First-principles data

[SCAN] LiCaMg₂ (space group No. 123): volume = 25.7 Å³/atom
[r2SCAN] LaScO₃ (space group No. 156), P = 2 GPa: volume = 13.7 Å³/atom [experiment: LaScO3 (Pnma) at ambient pressure: volume = 13.31 Å³/atom (diffraction)]